First-principles data

With revPBE+D3, we obtain for orthorhombic AlGaAs$_2$ (space group Pmc2$_1$) a calculated smallest direct gap of 1.036 eV.
Calculations on monoclinic Ga$_2$AlInO$_6$ (space group Cm) with DFT (PBEsol) yield a calculated band gap of 2.17 eV.
Experimentally, TiSe2 (1T, normal state (1x1x1), P-3m1) has a band gap of 0.08 eV (300 K, ARPES). With rVV10, we obtain for TiSe2 (space group P63/mmc) a calculated band gap of 0.00 eV.
Calculations on Hf2TiMoSi4 (space group Pmmm) with DFT (PBE) yield an average volume per atom of 16.0 A^3/atom.
Calculations on rhombohedral TiAl$_2$BaO$_6$ (space group R32) with DFT (PBE) yield a calculated smallest direct gap of 1.676 eV.
Calculations on ScIn3O6 (space group R3) (+1.6% biaxial strain in the (0001) plane) with DFT (PBE) yield a relative change in the (0001) interplanar spacing of -1.526 %.
With DFT-LDA, we obtain for Sn2ZrTiO4S2 (space group I4mm) (remark: without LO-TO splitting) a highest-frequency Γ mode without LO–TO splitting of 723 cm^-1.
Calculations on Si5GeN8 (space group Cc) with PET-OMAD-S (machine-learned potential) yield an average volume per atom of 10.8 A^3/atom.
With LAK, we obtain for tetragonal CrBaSb$_2$ (space group I4/mmm) (at 2 GPa) a D(E) averaged from about 0.2 eV below to about 0.2 eV above E$_F$ of 0.621 states/eV per atom and a highest spin magnetic moment among all atomic sites of 3.676 μ_B.
Calculations on rhombohedral HgCdSeTe (space group R3m) (at 3 GPa) with DFT (PBE) yield a lowest ω$_{opt}$(Γ) (< 0 if imaginary) of 18.52 cm^-1.
Calculations on trigonal CaSr$_2$O$_3$ (space group P$\bar{3}$m1) (-2.4% biaxial strain in the (0001) plane) with GW (G0W0@PBE) yield a calculated smallest direct gap of 5.367 eV.
With HSE06@PBE, we obtain for trigonal MoSeTe (space group P$\bar{3}$m1) a calculated band gap of 0.77 eV.
With PBE+U, we obtain for orthorhombic chromium(III) vanadate (-1.5% uniaxial strain along [001], other dimensions held) a magnetization M of 0.50 Bohr magnetons per atom.
As measured, BN (hexagonal layered, P63/mmc) has a smallest direct gap of 6.36 eV (film, 300 K, photocurrent excitation spectroscopy). Calculations on BN (space group P63/mmc) with GW (G0W0@PBEsol) yield a calculated smallest direct gap of 5.268 eV.
As measured, Fe0.5Ni0.5 (alloy, Fm-3m) has a saturation moment per atom of 1.56 μB (single crystal, 300 K, disordered, volume magnetization). With DFT (PBE), we obtain for rhombohedral FeNi (space group R$\bar{3}$m) a magnetization M of 1.61 Bohr magnetons per atom.
Calculations on W3CrO12 (space group R-3) with DFT (PBE) (remark: doubtful: the gap is so narrow that the bands may be crossed or inverted) yield a calculated band gap of 0.08 eV.